{"formula": "La2RhAuC", "sg": "P4/mmm, no. 123", "xc": "HSE06", "incompressibility [GPa]": 101}
{"formula": "Sc2InAl2N5", "sg": "C2/m", "case": "+1% biaxial strain in the (001) plane", "xc": "r2SCAN", "static εr": 102.4}
{"formula": "Y2In2Se", "sg": "R-3m", "xc": "PET-OMat-S (machine-learned potential)", "formation enthalpy [eV atom⁻¹]": -0.88}
{"formula": "Rb2NaCaF6", "sg": "Fm-3m, no. 225", "case": "P = 9 GPa", "xc": "r2SCAN", "unit cell dimension a [Å]": 8.388, "ρ_calc [g/cm³]": 3.917, "average nearest-neighbour interatomic distance [Å]": 2.252, "shortest Na–X distance (X in the first shell) [Å]": 2.066, "distance from sodium to the furthest atom in its first coordination sphere [Å]": 2.066, "volumetric strain [%]": -14.84}
{"formula": "Cd2Hg2Se3Te", "sg": "Pm, no. 6", "xc": "PET-MAD-S 1.6 (machine-learned potential)", "incompressibility [GPa]": 44}
{"formula": "WNi3Pd", "sg": "Cm, no. 8", "xc": "r2SCAN", "ρ_calc [g/cm³]": 12.61, "average nearest-neighbour interatomic distance [Å]": 2.525, "unit cell dimension a [Å]": 8.142, "lattice parameter b [Å]": 3.587, "unit cell dimension c [Å]": 5.817, "lattice angle β of the conventional cell [degrees]": 133.7}
{"formula": "NbNi2In", "sg": "Fm-3m", "xc": "PET-OMat-S (machine-learned potential)", "incompressibility [GPa]": 169}
{"formula": "Sn2Zn2Se3Te", "sg": "Cm, no. 8", "xc": "optPBE-vdW", "remark": "doubtful: it includes the strain energy of another functional's geometry", "formation enthalpy [eV atom⁻¹]": -0.44}
{"formula": "Rh2In3", "sg": "P-3m1", "case": "-0.8% uniaxial strain along [0001]", "xc": "PET-OMat-S (machine-learned potential)", "min. optical phonon freq. at Γ (imag. as negative) [1/cm]": 100.8}
{"formula": "Cs4Cu4Te3Se", "sg": "Cm, no. 8", "case": "-4.5% [100] uniaxial strain, lateral dimensions fixed", "xc": "PBEsol", "strain energy Es [meV atom⁻¹]": 6.002, "longitudinal stress in uniaxial tension (+) or compression (−) [GPa]": -1.120}
{"formula": "Hf2NiSn3", "sg": "R-3m, no. 166", "case": "using the Hf2NiAl3 cell parameters", "xc": "r2SCAN", "average nearest-neighbour interatomic distance [Å]": 2.689, "Sn-site bond length averaged over the 6 nearest neighbours [Å]": 2.586}
{"formula": "Sr3Ca3Co2CuAl3", "sg": "Cm, no. 8", "xc": "SevenNet-0 (machine-learned potential)", "polycrystalline shear modulus in the Voigt-Reuss-Hill approximation [GPa]": 7.57, "Hill Young's modulus EH [GPa]": 20.36, "maximum zone-centre phonon frequency ω_max of the modelled cell [1/cm]": 284.2, "energy of mixing ΔE_mix (reference states: SrCaCuAl and SrCaCoAl, both in space group R3m) [meV atom⁻¹]": 3.921, "Poisson's ratio (Hill)": 0.345, "speed of sound (longitudinal, polycrystalline) [km/s]": 3.283}
{"formula": "half-Heusler YNiSb", "xc": "PBEsol+DMFT", "computed VBM–CBM gap [eV]": 0.26}
{"formula": "CdAu2Zn", "sg": "P4/mmm", "xc": "rMS-RPBEl", "mean atomic volume [Å^3/atom]": 17.2}
{"formula": "CrGa2Se4", "sg": "P-3m1", "xc": "r2SCAN", "magnetic moment [μB per atom]": 0.55}
{"formula": "KCu4P3", "sg": "R-3m, no. 166", "xc": "HSE03", "density of states within about 0.2 eV of the Fermi energy [states/eV per atom]": 0.378}
{"formula": "CsLi2P", "sg": "Pmmn, no. 59", "xc": "PBEsol", "min. optical phonon freq. at Γ (imag. as negative) [1/cm]": 33.75}
{"formula": "Ag3Pd5Ni2", "sg": "Pm, no. 6", "xc": "LDA", "remark": "doubtful: it includes the strain energy of another functional's geometry", "energy of mixing ΔE_mix (reference states: Pd4Ni and Ag4Ni, both in space group R-3m) [meV atom⁻¹]": -2.820}
{"formula": "barium silicide (BaSi2)", "sg": "P6/mmm, no. 191", "case": "+1% axial strain in the [11-20] direction", "experimental value": "unstrained BaSi2 (P6/mmm): volume = 26.87 Å³/atom (diffraction)", "xc": "PBEsol", "mean atomic volume [Å^3/atom]": 24.2}
{"formula": "BaAu2In2", "sg": "I4/mmm, no. 139", "xc": "WC", "density of states within about 0.2 eV of the Fermi energy [states/eV per atom]": 0.600}
{"formula": "Mg2Pt4Ag2B", "sg": "I4/mmm", "xc": "PBEsol", "remark": "without LO-TO splitting", "highest phonon wavenumber at q = 0 (without LO–TO splitting) [1/cm]": 675}
{"formula": "In3Al3P5As", "sg": "Cm", "xc": "PBEsol+D3", "remark": "doubtful: it includes the strain energy of another functional's geometry", "formation enthalpy [eV atom⁻¹]": -0.35}
{"formula": "Ca6AgAuSn4", "sg": "I4/mmm, no. 139", "xc": "HSEsol", "mean atomic volume [Å^3/atom]": 26.1}
{"formula": "Sc2Te2Se", "sg": "Cc, no. 9", "case": "shear strain of +1.5% between the [010] and [001] directions", "xc": "PBEsol", "min. optical phonon freq. at Γ (imag. as negative) [1/cm]": 54.45}
{"formula": "Mg3Hf5ZrN3", "sg": "Cm", "xc": "HSE06", "mean atomic volume [Å^3/atom]": 17.3}
{"formula": "Cd5S4Te", "sg": "I-4, no. 82", "experimental value": "CdS0.8Te0.2 (alloy, wurtzite, P63mc): optical gap = 2.0 eV (film, direct allowed transition, optical transmission)", "xc": "BLYP+D3(BJ)", "computed min. direct gap [eV]": 0.963}
{"formula": "Fr2Cs3NaH6", "sg": "Cm, no. 8", "xc": "r2SCAN", "ρ_calc [g/cm³]": 4.080, "average nearest-neighbour interatomic distance [Å]": 2.917, "unit cell dimension a [Å]": 22.52, "lattice parameter b [Å]": 4.418, "unit cell dimension c [Å]": 7.556, "lattice angle β of the conventional cell [degrees]": 108.9}
{"formula": "ZnV2O6", "sg": "C2", "case": "+1.5% biaxial strain in the (100) plane, other dimensions held", "experimental value": "unstrained ZnV2O6 (C2/m): smallest direct gap = 2.6 eV (powder, diffuse reflectance)", "xc": "B3LYP", "computed min. direct gap [eV]": 4.439}
{"formula": "Zn3SeTe2", "sg": "P-4m2", "xc": "PBEsol", "remark": "without LO-TO splitting", "highest phonon wavenumber at q = 0 (without LO–TO splitting) [1/cm]": 217}
{"formula": "In4As2PSb", "sg": "I-4", "xc": "HSE06", "computed min. direct gap [eV]": 0.444}
{"formula": "In4SnSb", "sg": "P4/mmm", "xc": "HISS+SOC", "density of states within about 0.2 eV of the Fermi energy [states/eV per atom]": 0.500}
{"formula": "RuCoNiAl3", "sg": "P4mm", "case": "+2% biaxial strain in the (110) plane", "xc": "PBEsol", "density of states within about 0.2 eV of the Fermi energy [states/eV per atom]": 0.413, "strain energy Es [meV atom⁻¹]": 11.62, "average in-plane normal stress (+ tensile, − compressive) [GPa]": 7.402}